DFT results

Compound & Space group & Case & lab value & Theory & Remark & V/N [Å3/atom] \\
\hline
CaCu₂O₃ & No. 65 & - & - & HSE06 & - & 12 \\
InGa₆As₃Sb₄ & No. 160 & - & - & N12 & - & 27 \\
V2ReS6 & Cm & -0.75% uniaxial strain along [010] & - & rVV10 & - & 17 \\
C6H8N8O8 & C2/m & at 3 GPa & C6H8N8O8 (C2/m) at ambient pressure: volume 9.69 Å³/atom (294 K, diffraction) & rVV10 & - & 9 \\
ordered HgS₀.₅Te₀.₅ & No. 26 & - & - & HSE06 & - & 31 \\
Ta₂TiSiC₄ & No. 156 & -1% biaxial strain parallel to (101̄0) & - & r²SCAN & - & 13 \\
Sr6AsP2At3 & C2/m & +2% uniaxial strain along [100] & - & PET-MAD-S 1.6 (machine-learned potential) & - & 38 \\
Al₃N₂P & No. 36 & - & - & HSE06 & - & 13 \\
pyrite-type GeN₂ & - & under uniaxial strain of -3% in the [111] direction & - & PBEsol & - & 8 \\
R-niobium pentoxide & No. 12 & under uniaxial strain of -1.2% in the [001] direction & unstrained Nb2O5 (C2/m): volume 14.64 Å³/atom (diffraction) & PET-OMat-S+D3(BJ) (machine-learned potential) & - & 14 \\
Na₂Ta₂Se₃S & No. 156 & - & - & SevenNet-l3i5 (machine-learned potential) & - & 20 \\
SrAg₄Zn & No. 187 & +3% biaxial strain parallel to (0001) & - & LDA & - & 20 \\
C₅H₄N₂O₃S₂ & No. 2 & -1.2% biaxial strain parallel to (001) & unstrained C5H4N2O3S2 (P-1): volume 11.38 Å³/atom (293 K, diffraction) & rVV10 & doubtful: the cell isn't fully relaxed & 11 \\
NaCrTe₂ & No. 164 & - & - & r²SCAN & - & 26 \\
Sc₄Fe & No. 87 & under uniaxial strain of +3% in the [001] direction & - & r²SCAN & - & 21 \\
dolomite-type MgCdC2O6 & R-3 & - & volume 10.30 Å³/atom (diffraction) & MACE-MPA-0 (machine-learned potential) & - & 11 \\
KBaI₂Br & No. 47 & optimized at 1.5 GPa from an initial P21/m cell & - & BLYP+D3 & - & 41 \\
NaLiAgF₆ & No. 163 & - & - & PET-MAD-S 1.6 (machine-learned potential) & - & 13 \\
Ga₂Al₄AsBi₅ & No. 156 & +1% biaxial strain parallel to (112̄0) & - & PBEsol & - & 31 \\
ZnSnSb2 & I-42d & -1.5% uniaxial strain along [100] & - & HISS & - & 31 \\
palladium diselenide (PdSe₂) & No. 205 & under 15 GPa & PdSe2 (Pbca) at ambient pressure: volume 21.20 Å³/atom (diffraction) & r²SCAN+SOC & - & 18 \\
BaAl2Fe2O7 & P63/m & at 4.5 GPa & - & r²SCAN & - & 12 \\
YAsSb & P4/nmm & - & - & PBEsol & - & 24 \\
C₁₀H₁₀Cl₂ZnN₆O₂ & No. 2 & - & - & r²SCAN+D3(BJ)-ATM & - & 10 \\